Calculated properties

- Au4In2Sn3BiSb2 (I-42m): LDA formation energy -0.04 eV atom⁻¹
- Ga3AlP2N2 (Cmm2): PBEsol Debye temperature from elastic wave velocities 512.8 K
- cesium zinc bismuth bromide CsZnBiBr6 (P312): PBEsol average electron effective mass 0.89 m0
- CuCdAlS3 (Cm): PBEsol (remark: without LO-TO splitting) highest Γ-point phonon frequency 463 cm⁻¹
- tetragonal MoO2: LDA+U net spin moment 0.67 Bohr magnetons per atom
- Sr2ZnN2 (C2/m): optB88-vdW formation energy -0.90 eV atom⁻¹
- tantalum palladium sulfide TaPdS2 (R-3m): PET-OMat-S (machine-learned potential) (remark: without LO-TO splitting) highest Γ-point phonon frequency 429 cm⁻¹
- Ti-Mo-Ag-Al compound TiMoAgAl (Pmmm): optB88-vdW electronic density of states near the Fermi level (within about 0.2 eV) 0.496 states/eV per atom, average vF 3.200 10⁵ m/s
- alpha-GeTe (R3m), ε_biax = -2.4% in the (10-10) plane: PET-OMAD-S (machine-learned potential) atomic volume 25.8 Å³/atom; vs observed: unstrained GeTe (Fm-3m): volume 27.16 Å³/atom (diffraction)
- calcium tin lead selenide Ca3SnPb2Se6 (C2/m): r2SCAN+SOC mixing energy relative to CaPbSe2 and CaSnSe2 in the P4/mmm structure -0.395 meV/atom
- PCl3 (P63), at 1.5 GPa: PET-MAD-S 1.6+D3(BJ) (machine-learned potential) (remark: without LO-TO splitting) highest Γ-point phonon frequency 513 cm⁻¹
- SrSi4O9 (P-6c2): rigid-ion Morse (force field) atomic volume 12.7 Å³/atom
- HfSiC2 (P63mc), at 5 GPa: PET-MAD-S 1.6 (machine-learned potential) direction-averaged lattice contribution to the thermal conductivity at room temperature 39.19 W/m·K, κ_lat ⊥ c at room temperature 46.49 W/m·K, κL along the c axis at room temperature 24.57 W/m·K, direction-averaged lattice contribution to the thermal conductivity at room temperature with every element isotopically pure 40.43 W/m·K
- magnesium hafnium nitride MgHfN2 (I4_1/amd): PBEsol (remark: doubtful: two programs disagree under PBEsol) theoretical electronic band gap 0.78 eV
- rubidium potassium gold arsenide RbKAuAs (P2_1/m), ε_biax = -0.75% in the (010) plane: PBEsol strain energy per atom 0.498 meV/atom, direction-averaged in-plane stress σip (positive for tension) -0.346 GPa
- Hf2InC MAX phase (P6_3/mmc), under 12 GPa pressure: r2SCAN room-temperature resistivity 11.0 uOhm cm; vs observed: Hf2InC (211 MAX phase, P63/mmc) at ambient pressure: resistivity 55 μΩ cm (300 K)
- La-Ru-Zn compound La2Ru2Zn (Immm): PET-OMat-S (machine-learned potential) atomic volume 21.7 Å³/atom
- GaAlB2N4 (R3m): PET-MAD-S 1.6 (machine-learned potential) elastic stiffness constant C44 132.0 GPa, Voigt-Reuss-Hill Poisson ratio ν_VRH 0.267, empirically estimated Vickers hardness 21.75 GPa, longitudinal acoustic velocity (polycrystalline average) 10.24 km s⁻¹, transverse acoustic velocity vT in polycrystalline form 5.769 km s⁻¹, Debye temperature from elastic wave velocities 941.4 K
- Ti-Cr compound Ti4Cr (I4/m): r2SCAN+rVV10 electronic density of states near the Fermi level (within about 0.2 eV) 1.291 states/eV per atom
- Al4Se5S (P1): SOGGA formation energy -0.77 eV atom⁻¹
- m-HfO2: PBEsol min. optical phonon freq. at Γ (imag. as negative) 118.3 cm⁻¹, direction-averaged lattice contribution to the thermal conductivity at room temperature 12.64 W/m·K, direction-averaged lattice contribution to the thermal conductivity at room temperature with every element isotopically pure 12.69 W/m·K; vs observed: thermal conductivity 1.14 W/(m K) (monoclinic)
- cadmium mercury selenide CdHgSe2 (P3m1): SevenNet-l3i5 (machine-learned potential) atomic volume 30.4 Å³/atom
- Hf4AuZn (Cmmm): PBEsol bulk modulus B0 133 GPa
- scandium gallium aluminum nitride ScGa4AlN6 (P3m1): r2SCAN+rVV10+SOC formation energy -1.02 eV atom⁻¹
- titanium tantalum aluminum carbide Ti5TaAl2C4 (P-3m1): r2SCAN room-temperature resistivity 29.8 uOhm cm
- Cu2ZnGeTe4 (I-4): HISS theoretical electronic band gap 1.04 eV
- Pt3TeS2Se3 (P3m1): LDA electronic density of states near the Fermi level (within about 0.2 eV) 0.242 states/eV per atom
- Ba-Au-Cu compound Ba2AuCu (P4/mmm): r2SCAN+D3(BJ) formation energy -0.29 eV atom⁻¹
- gold tin antimonide AuSnSb (P3m1), under 1.5 GPa pressure: r2SCAN (remark: without LO-TO splitting) highest Γ-point phonon frequency 129 cm⁻¹
- BiScSb2S6 (R3m): r2SCAN+D3(BJ)-ATM atomic volume 24.1 Å³/atom
- rocksaline MgMoN2, under +4.5% shear between [0001] and [11-20]: PBEsol min. optical phonon freq. at Γ (imag. as negative) 118.7 cm⁻¹, ε∞ (isotropic average) 11.50, zero-frequency electronic refractive index (directional average) 3.391
- SrAlGaB2O7 (R3), +3% biaxial strain in the (0001) plane: optB88-vdW atomic volume 15.0 Å³/atom